Crystal  Symmetry  Method  Remark  Result  experiment
ordered In₀.₄Ga₀.₆N  Imm2  hybrid DFT (HSE06)  -  calculated minimum direct energy gap 1.569 eV  In0.4Ga0.6N (alloy, P63mc): band gap = 2.05 eV (film, optical transmission)
Ba4SiGe3O12  P1  rigid-ion Morse (force field)  -  transverse wave speed cT in a polycrystalline solid 1.945 km/s; ΘD (elastic) 249.3 K  -
triclinic copper tungstate  -  MACE-MPA-0 (machine-learned potential)  not the ground state  cell volume per atom 11.9 Å³/atom  volume = 11.10 Å³/atom (diffraction)
Cu4 Ir1 Pd3  P4/mmm  DFT (PBEsol)  without LO-TO splitting  top zone-centre optical mode 246 cm⁻¹  -
cobalt monoboride  Pnma  hybrid DFT (HSE06)  -  cell volume per atom 7.4 Å³/atom  volume = 7.86 Å³/atom (diffraction)
Ge1 Sc1 Zn2  P4/mmm  DFT (PBEsol)  -  minimum optical phonon frequency ω_min at the Γ point (imaginary modes negative) 113.4 cm⁻¹; basal-plane resistivity due to electron-phonon scattering at 300 K 8.851 uOhm cm; phonon-limited resistivity along the c axis at 300 K 11.81 uOhm cm; total EPC strength λ 0.272; electronic mean free path at T = 300 K 13.96 nm  -
Mg1 O6 Rh2  P3̄1m  hybrid DFT (HSE06)  -  minimum optical phonon frequency ω_min at the Γ point (imaginary modes negative) 166.0 cm⁻¹  -
Mo2 S8 Sn1 Ti1  P2/m  r2SCAN+D3(BJ)  -  ΔHf -0.84 eV atom⁻¹  -